* orthorhombic AgLaMgSi₂ (F222): r2SCAN+SOC atomic volume 20.4 Å3/atom
* Hf2TiAlC4 (Pmmm): PET-OMAD-S (machine-learned potential) atomic volume 11.2 Å3/atom
* Nb2CSi (Imm2): PET-MAD-S 1.6 (machine-learned potential) atomic volume 13.2 Å3/atom
* CdTe (R3m): GGA-PBEsol atomic volume 34.2 Å3/atom; vs observed: CdTe (F-43m): volume 34.01 Å³/atom (diffraction)
* Ba2ZnO2Br2 (C2/m): HSE atomic volume 25.3 Å3/atom
* cubic MoWHfTa (F4̄3m): r²SCAN atomic volume 17.4 Å3/atom
* orthorhombic ZnBeTe₂ (Pmc2₁): GGA-PBEsol atomic volume 24.9 Å3/atom
* tetragonal InAlMn₂ (P4/mmm): r²SCAN atomic volume 16.1 Å3/atom
* tetragonal CaPb₂SbBr₂Cl (P4/mmm): HSE atomic volume 34.4 Å3/atom
* La3O4Br (P4/mmm): GGA-PBEsol atomic volume 19.4 Å3/atom
* TiZn5 (P2/m): HSE atomic volume 15.0 Å3/atom
* monoclinic Ca₆S₅Se (C2/m), uniaxially strained by -2% along [100]: r²SCAN atomic volume 23.3 Å3/atom
* rhombohedral S, under 0.5 GPa: DFT-LDA atomic volume 19.8 Å3/atom; vs observed: S (R-3) at ambient pressure: volume 24.10 Å³/atom (diffraction)
* tetragonal InAuTe₂ (I4̄2m): mBEEF atomic volume 36.2 Å3/atom
* monoclinic Hg₅CdSe₂Te₄ (Cm), under 2 GPa: Stillinger-Weber (force field) atomic volume 30.4 Å3/atom
* monoclinic ZnAu₂SiSe₂Te₂ (C2): GGA-PBEsol (remark: doubtful) atomic volume 25.1 Å3/atom
* tetragonal Mo₂GeSi₃ (P4/mmm): HSE atomic volume 13.6 Å3/atom
* orthorhombic Na₆K₃As₂P (Immm), under biaxial strain of +1.5% in the (010) plane: r²SCAN atomic volume 24.6 Å3/atom
* monoclinic Ti₂Lu₂O₇ (C2/m), uniaxially strained by +3% along [001]: optB88-vdW atomic volume 14.6 Å3/atom
* Pb2Si (Imma): MACE-MPA-0 (machine-learned potential) atomic volume 32.8 Å3/atom
* cubic TiZrF₆ (Fm3̄m): GGA-PBEsol (remark: not the ground state) atomic volume 16.8 Å3/atom; vs observed: volume 17.29 Å³/atom (diffraction)
* SrCa2LaNi (P4/mmm): OFR2 atomic volume 35.3 Å3/atom
* Pb2CdSSe2 (I4mm): HSE atomic volume 26.6 Å3/atom
* monoclinic Mg₆SSe₅ (C2/m): DFT-LDA atomic volume 19.7 Å3/atom
* hexagonal MoP, uniaxially strained by +1.6% along [11̄00]: rVV10 atomic volume 15.0 Å3/atom; vs observed: unstrained MoP (P-6m2): volume 14.35 Å³/atom (diffraction)
* rhombohedral K₃CsH₄S₄ (R3m): GGA-PBEsol atomic volume 24.6 Å3/atom
* MgPd3Ni2 (P-3m1): EAM (force field) atomic volume 15.0 Å3/atom
* monoclinic HfCd₂O₄ (C2/m), under biaxial strain of +2.25% in the (001) plane: r²SCAN atomic volume 14.0 Å3/atom
* tetragonal TaScMg (I4mm): HSEsol atomic volume 20.5 Å3/atom
* L10 PtCo, uniaxially strained by -1% along [001]: revTPSS atomic volume 13.0 Å3/atom; vs observed: unstrained PtCo (P4/mmm): volume 13.34 Å³/atom (diffraction)
* trigonal Ti₅WC₄Si₂ (P3m1): SevenNet-l3i5 (machine-learned potential) atomic volume 12.1 Å3/atom
* Ta5Nb3AlGaGe2 (P1): GGA-PBEsol atomic volume 16.6 Å3/atom